zinc-blende ZnSe (F4̄3m, No. 216), biaxially strained by +1% in the (001) plane by r2SCAN -> mean atomic volume 22.9 Å^3/atom [observed: unstrained ZnSe (F-43m): volume 22.76 Å³/atom (diffraction)]
PtRh (R3̄m, No. 166) by SevenNet-l3i5 (machine-learned potential) -> mean atomic volume 15.0 Å^3/atom
zinc-blende GaN (F-43m) by PBEsol -> mean atomic volume 11.4 Å^3/atom [observed: GaN (P63mc): volume 11.52 Å³/atom (diffraction)]
NaInSe₂ (R3̄m, No. 166), at 2 gigapascals by PBEsol -> mean atomic volume 22.8 Å^3/atom [observed: NaInSe2 (R-3m) at ambient pressure: volume 23.79 Å³/atom (diffraction)]
cubic CdTe, biaxially strained by +1.5% in the (001) plane by PBE -> mean atomic volume 36.7 Å^3/atom [observed: unstrained CdTe (F-43m): volume 34.01 Å³/atom (diffraction)]
Na3As-type Na₃Sb by PBEsol -> mean atomic volume 28.7 Å^3/atom [observed: volume 29.48 Å³/atom (diffraction)]
galena (PbS) by r2SCAN -> mean atomic volume 26.6 Å^3/atom [observed: volume 25.86 Å³/atom (120 K, diffraction)]
MgO (Fm-3m) by PBE+D4 -> mean atomic volume 9.4 Å^3/atom [observed: volume 9.34 Å³/atom (296 K, diffraction)]
Mo₃Ru₂Al (P4/mmm, No. 123) by PBEsol -> mean atomic volume 14.5 Å^3/atom
AlBN₂ (P4̄m2, No. 115) by LDA -> mean atomic volume 7.8 Å^3/atom
Ta₂Mo₂CN (I4̄m2, No. 119) by r2SCAN -> mean atomic volume 12.8 Å^3/atom
CsCl-type MgY by PBE -> mean atomic volume 28.1 Å^3/atom [observed: volume 27.20 Å³/atom (diffraction)]
BaAg2As2 (I4/mmm) by PBEsol -> mean atomic volume 22.5 Å^3/atom [observed: volume 23.02 Å³/atom (295 K, diffraction)]
hexagonal InGaO₃ (P6₃/mmc, No. 194), -1.6% strain applied along the [0001] axis by PET-OMat-S (machine-learned potential) -> mean atomic volume 11.9 Å^3/atom [observed: unstrained InGaO3 (P63/mmc): volume 11.42 Å³/atom (diffraction)]
BaSr₃N₂Br₂ (Pm, No. 6) by LDA -> mean atomic volume 24.1 Å^3/atom
antiperovskite K₃IO by PBE -> mean atomic volume 31.0 Å^3/atom [observed: volume 29.49 Å³/atom (diffraction)]
rock-salt RbCl (Fm-3m) by PBE -> mean atomic volume 37.6 Å^3/atom [observed: volume 35.60 Å³/atom (diffraction)]
HgAl2S4 (I-4) by PBEsol -> mean atomic volume 22.1 Å^3/atom [observed: volume 22.07 Å³/atom (diffraction)]
3C-SiC (F-43m), at 20 GPa by PBE -> mean atomic volume 9.7 Å^3/atom [observed: SiC (F-43m) at ambient pressure: volume 10.35 Å³/atom (diffraction)]
B₂AsSb (R3m, No. 160), +1.5% strain applied along the [0001] axis by LDA -> mean atomic volume 15.5 Å^3/atom
ZnHgSeTe (R3m, No. 160) by Stillinger-Weber (force field) -> mean atomic volume 27.7 Å^3/atom
VGeSi (I4mm, No. 107) by r2SCAN -> mean atomic volume 13.5 Å^3/atom
fluorite-type PtSn₂ by r2SCAN -> mean atomic volume 22.7 Å^3/atom [observed: volume 22.25 Å³/atom (diffraction)]
Be2SeS (P-4m2) by LDA -> mean atomic volume 15.1 Å^3/atom
rock-salt ZrC by PBE -> mean atomic volume 13.0 Å^3/atom [observed: volume 12.98 Å³/atom (298 K, diffraction)]
MAX-phase Zr₂InN by PET-MAD-S 1.6 (machine-learned potential) -> mean atomic volume 17.6 Å^3/atom
Ba2ClF3 (Pn-3m) by PBEsol -> mean atomic volume 23.0 Å^3/atom
γ''-NbNi₃ (I4/mmm, No. 139) by PBEsol -> mean atomic volume 11.9 Å^3/atom [observed: volume 12.14 Å³/atom (diffraction)]
hexagonal La2O2S (P-3m1), +2.4% biaxial strain in the (0001) plane by PBEsol -> mean atomic volume 19.8 Å^3/atom [observed: unstrained La2O2S (P-3m1): volume 19.70 Å³/atom (diffraction)]
zinc-blende AlP (F4̄3m, No. 216), biaxially strained by -1% in the (001) plane by GFN1-xTB (tight binding) -> mean atomic volume 21.3 Å^3/atom
MgZnSe₂ (P3m1, No. 156), biaxially strained by +1% in the (0001) plane by PBEsol+D3 -> mean atomic volume 24.3 Å^3/atom
cubic perovskite KTaO₃ by PET-OMAD-S+D3(BJ) (machine-learned potential) -> mean atomic volume 12.5 Å^3/atom [observed: volume 12.69 Å³/atom (298 K, diffraction)]